In the lab, S (Fddd) shows a volume of 25.32 Å³/atom (diffraction). At the LDA level, S (P3121) shows a volume of 21 Å³ per atom.
At the GFN1-xTB (tight binding) level, ordered Ga0.5Al0.5P0.5As0.5 (Pmm2) shows a volume of 22 Å³ per atom.
According to optB88-vdW, MgO4Sn3 (P4mm) has a volume of 18 Å³ per atom.
Experimentally, unstrained PbTe (Fm-3m) has a volume of 33.61 Å³/atom (298 K, diffraction). At the r2SCAN level, rocksalt PbTe (uniaxially strained by -2.4% along [001]) shows a volume of 34 Å³ per atom.
According to PBE+U, Cs3F6Fe (Fm-3m) has a volume of 22 Å³ per atom.
According to GFN1-xTB (tight binding), GeSn5 (Cm) (biaxial ε∥ = +1.2%, (010) plane) has a volume of 32 Å³ per atom.
At the PBE level, N3NbTiZr (I4mm) shows a volume of 11 Å³ per atom.
As measured, unstrained PdSe2 (Pbca) has a volume of 21.20 Å³/atom (diffraction). At the PET-MAD-S 1.6 (machine-learned potential) level, PdSe2 (Pa-3) (biaxial ε∥ = +1.6%, (111) plane) shows a volume of 21 Å³ per atom.
According to r2SCAN, CNNb2 (P4/mmm) (uniaxially strained by +3% along [100]) has a volume of 11 Å³ per atom.
According to PET-OMat-S+D3(BJ) (machine-learned potential), MoSeTe (P-6m2) (biaxial ε∥ = -1%, (0001) plane) has a volume of 22 Å³ per atom.
In the lab, KCl (Fm-3m) at ambient pressure shows a volume of 31.15 Å³/atom (diffraction). According to PBE, rock-salt KCl (Fm-3m) (at 4 GPa) has a volume of 28 Å³ per atom.
According to PET-OMAD-S (machine-learned potential), Zn3PBi (Pmmm) (at 16 GPa) has a volume of 17 Å³ per atom.